In experiments on unstrained Si (4-layer polytype, P63/mmc), the band gap is 1.2 eV (optical transmission). We ran PBEsol on hexagonal diamond elemental silicon [P6₃/mmc] (+0.8% strain applied along the [0001] axis) and found that its calculated band-gap energy is 0.33 eV.
We ran PBEsol on Ga₂AlN₃ [C2/c] and found that its average distance from the Ga site to its 6 nearest neighbors is 2.097 Å.
When lithium indate (LiInO₂) [R-3m] (+0.75% strain applied along the [0001] axis) is calculated with PET-OMAD-S (machine-learned potential), the energy difference ΔE with respect to the unstrained lattice is 0.243 meV per atom and the applied uniaxial stress (σ > 0 for tension) is 0.946 GPa.
We ran GLLB-SC on InAl₂PAs₂ [Imm2] (+2.4% biaxial (010) strain at constant perpendicular cell length) and found that its calculated band-gap energy is 1.99 eV.